DFT results

crystal; space group; observed; method; result
Zn₂SeTe; P-6m2; -; PBE; "crystal density 6.398 g/cm³; mean nearest-neighbour distance 2.765 Å; unit-cell parameter a 3.931 Å; length of lattice vector c 6.543 Å; average distance from the Zn site to its 7 nearest neighbors 2.834 Å"
PbSiBi₂; R3m; -; rVV10; "crystal density 7.730 g/cm³; mean nearest-neighbour distance 2.893 Å; unit-cell parameter a 4.003 Å; length of lattice vector c 30.33 Å; mean first-shell distance at the Bi site 2.721 Å"
GaInN₂ (gallium indium nitride); P3m1; -; r2SCAN; "crystal density 6.532 g/cm³; mean nearest-neighbour distance 1.998 Å; unit-cell parameter a 3.365 Å; length of lattice vector c 5.510 Å; average distance from the In site to its 4 nearest neighbors 2.125 Å"
Na₂NiO₂ (sodium nickel oxide); Cmc2₁; a = 2.82, b = 10.14, c = 8.28 Å (diffraction, on the paper's own axes); PBEsol; "crystal density 3.872 g/cm³; mean nearest-neighbour distance 2.049 Å; unit-cell parameter a 2.812 Å; lattice parameter b 10.01 Å; length of lattice vector c 8.326 Å; closest interatomic contact involving nickel 1.871 Å"